formula & space group & case & lab value & functional & remark & atomic volume [A^3/atom] \\
\hline
monoclinic VLiTe$_3$O$_{12}$ & P2 & - & - & PBE+U & - & 12.6 \\
Sn2SSe3 & P-3m1 & - & - & PBE+D3(BJ) & doubtful: it relaxed to a cell whose proportions differ from the given one's by over 8% & 23.7 \\
orthorhombic TiTaN$_2$ & Imm2 & ε$_{biax}$ = +2% in the (010) plane & - & DFT-PBEsol & - & 10.5 \\
WTiSSe3 & P3m1 & - & - & GFN1-xTB (tight binding) & - & 18.2 \\
Ta2WMoSe8 & Pmm2 & +3.6% biaxial strain in the (010) plane & - & DFT (LDA) & - & 21.4 \\
willemite-II Si$_3$N$_4$ & - & - & Si3N4 (P63/m): volume = 10.39 Å³/atom (150 K, diffraction) & MS2 & - & 9.5 \\
monoclinic ordered Ga$_{0.4}$Al$_{0.6}$ & C2/m & - & - & PET-MAD-S 1.6 (machine-learned potential) & - & 16.3 \\
orthorhombic Hf$_2$GeSiO$_8$ & Cmmm & - & - & MACE-MPA-0 (machine-learned potential) & - & 10.7 \\
orthorhombic SnCsClI$_2$ & Pmmm & ε$_{biax}$ = +1% in the (001) plane & - & SevenNet-0 (machine-learned potential) & - & 44.8 \\
rhombohedral Sc$_2$O$_3$ & R$\bar{3}$ & - & Sc2O3 (Ia-3): volume = 11.96 Å³/atom (diffraction) & MACE-MPA-0 (machine-learned potential) & - & 12.6 \\
zinc-blende HgSe & - & - & volume = 28.15 Å³/atom (diffraction) & DFT (LDA) & - & 28.1 \\
monoclinic CdMg$_3$Ge$_4$O$_8$ & Pm & - & - & MACE-MPA-0 (machine-learned potential) & - & 15.2 \\
tetragonal PtS & P4$_2$/m & - & PtS (P42/mmc): volume = 18.36 Å³/atom (diffraction) & DFT (r2SCAN) & - & 17.2 \\
tetragonal AlCuTi$_2$ & P4/mmm & ε$_{biax}$ = -1% in the (001) plane & - & PET-OMAD-S (machine-learned potential) & - & 14.7 \\
rhombohedral CrAlWN$_3$ & R32 & - & - & SevenNet-l3i5 (machine-learned potential) & - & 9.3 \\
monoclinic Sn$_3$Zn$_2$O$_8$ & C2/m & pressurized to 3 GPa & - & rigid-ion Morse (force field) & - & 12.0 \\